CuS2SeSnY (Cmcm) was studied in r²SCAN, where its calculated direct-gap volume deformation potential aV equals -1.94 eV and its incompressibility K equals 52.0 GPa.
CuAl2Cl8 (P21/c) was studied in r2SCAN+rVV10, where its calculated direct-gap volume deformation potential aV equals 2.13 eV, its normalized volume derivative of the magnetic moment, (V/M)(dM/dV) equals 0.05 and its incompressibility K equals 10.9 GPa.
Cu3NbO8Ta (P1) was studied in r²SCAN, where its calculated direct-gap volume deformation potential aV equals 1.67 eV, its normalized volume derivative of the magnetic moment, (V/M)(dM/dV) equals 0.12 and its incompressibility K equals 101 GPa.
Within r²SCAN, KNbS2 (P63/mmc) is found to have a calculated direct-gap volume deformation potential aV of -2.94 eV and an incompressibility K of 77.5 GPa.
Within r2SCAN+rVV10, Sb2SiTe4 (R-3m) is found to have a calculated direct-gap volume deformation potential aV of 6.69 eV and an incompressibility K of 33.0 GPa.
AgPSr (P63/mmc) was studied in r²SCAN, where its calculated direct-gap volume deformation potential aV equals -3.69 eV and its incompressibility K equals 58.9 GPa.
BiAuO3 (Pnma) was studied in r2SCAN+rVV10, where its calculated direct-gap volume deformation potential aV equals -0.60 eV and its incompressibility K equals 63.5 GPa.
Within r²SCAN, beta-Ba3Ge4 is found to have a calculated direct-gap volume deformation potential aV of 2.02 eV and an incompressibility K of 33.9 GPa.
Within r2SCAN+U, ZrVO4 (C2/m) is found to have a calculated direct-gap volume deformation potential aV of 1.89 eV, a normalized volume derivative of the magnetic moment, (V/M)(dM/dV) of 0.44 and an incompressibility K of 137 GPa.
Within r2SCAN+rVV10, K3Au3Sb2 (R-3m) is found to have a calculated direct-gap volume deformation potential aV of 4.67 eV and an incompressibility K of 25.1 GPa.
C5H8N2O (P-1) was studied in r2SCAN+rVV10, where its calculated direct-gap volume deformation potential aV equals 1.68 eV and its incompressibility K equals 12.4 GPa.
SrCuCrSe3 (P21/m) was studied in r²SCAN, where its calculated direct-gap volume deformation potential aV equals -1.55 eV, its normalized volume derivative of the magnetic moment, (V/M)(dM/dV) equals 0.38 and its incompressibility K equals 53.5 GPa.
Within r²SCAN, CaFeOSe (Cmc21) is found to have a calculated direct-gap volume deformation potential aV of 0.24 eV, a normalized volume derivative of the magnetic moment, (V/M)(dM/dV) of 0.13 and an incompressibility K of 63.7 GPa.
Within r2SCAN+U, CoVO4 (C2/m) is found to have a calculated direct-gap volume deformation potential aV of 0.21 eV and an incompressibility K of 183 GPa.
Within r²SCAN, CuMgO6Se2 (C2/m) is found to have a calculated direct-gap volume deformation potential aV of 0.11 eV, a normalized volume derivative of the magnetic moment, (V/M)(dM/dV) of -0.02 and an incompressibility K of 44.8 GPa.
Within r²SCAN, Yb2Zn(SO4)2(TeO3)2 (P-1) is found to have a calculated direct-gap volume deformation potential aV of 0.87 eV, a normalized volume derivative of the magnetic moment, (V/M)(dM/dV) of 0.01 and an incompressibility K of 36.8 GPa.
B2F8V (C2/c) was studied in r2SCAN+U, where its calculated direct-gap volume deformation potential aV equals -1.01 eV, its normalized volume derivative of the magnetic moment, (V/M)(dM/dV) equals -0.01 and its incompressibility K equals 7.7 GPa.
Within r²SCAN, CrCuS3Sr (P21/m) is found to have a calculated direct-gap volume deformation potential aV of -1.01 eV, a normalized volume derivative of the magnetic moment, (V/M)(dM/dV) of 0.30 and an incompressibility K of 64.3 GPa.
Within r2SCAN+U, Fe2O15P5 (Pc) is found to have a calculated direct-gap volume deformation potential aV of 0.81 eV, a normalized volume derivative of the magnetic moment, (V/M)(dM/dV) of 0.03 and an incompressibility K of 68.3 GPa.
Within r2SCAN+rVV10, AgInSnTe4 (I-4) is found to have a calculated direct-gap volume deformation potential aV of -0.34 eV and an incompressibility K of 29.4 GPa.
Within r²SCAN, B2BaGeSe6 (P1) is found to have a calculated direct-gap volume deformation potential aV of 1.11 eV and an incompressibility K of 37.8 GPa.
Mg2O8SnTa2 (C2/c) was studied in r²SCAN, where its calculated direct-gap volume deformation potential aV equals 5.57 eV and its incompressibility K equals 119 GPa.
BaCrO3 (C2221) was studied in r2SCAN+U, where its calculated direct-gap volume deformation potential aV equals 0.45 eV, its normalized volume derivative of the magnetic moment, (V/M)(dM/dV) equals 0.47 and its incompressibility K equals 134 GPa.
BaC4Mn3O12 (R32) was studied in r2SCAN+U, where its calculated direct-gap volume deformation potential aV equals 3.00 eV, its normalized volume derivative of the magnetic moment, (V/M)(dM/dV) equals 0.04 and its incompressibility K equals 88.7 GPa.
AsFO4Zr (C2/m) was studied in r²SCAN, where its calculated direct-gap volume deformation potential aV equals -7.64 eV and its incompressibility K equals 118 GPa.
Within r2SCAN+rVV10, AgGa4InTe8 (C2) is found to have a calculated direct-gap volume deformation potential aV of -0.85 eV and an incompressibility K of 33.6 GPa.
Ba2LaBiO6 (C2/m) was studied in r²SCAN, where its calculated direct-gap volume deformation potential aV equals -6.71 eV and its incompressibility K equals 114 GPa.
C3Lu2N6 (R32) was studied in r²SCAN, where its calculated direct-gap volume deformation potential aV equals 0.45 eV and its incompressibility K equals 73.5 GPa.
As measured, BiO4P (P21/c) has a bulk modulus of 117 GPa (high-pressure powder X-ray diffraction). high-temperature monoclinic BiO4P was studied in r²SCAN, where its calculated direct-gap volume deformation potential aV equals 1.56 eV and its incompressibility K equals 55.3 GPa.
Within r²SCAN, In6O12W (R-3) is found to have a calculated direct-gap volume deformation potential aV of -5.17 eV and an incompressibility K of 174 GPa.
Within r²SCAN, alpha-B3O6Sm (remark: 4f levels left out) is found to have a calculated direct-gap volume deformation potential aV of -5.88 eV and an incompressibility K of 129 GPa.
Within r2SCAN+rVV10, AsHgP (R3m) is found to have a calculated direct-gap volume deformation potential aV of 1.80 eV and an incompressibility K of 24.3 GPa.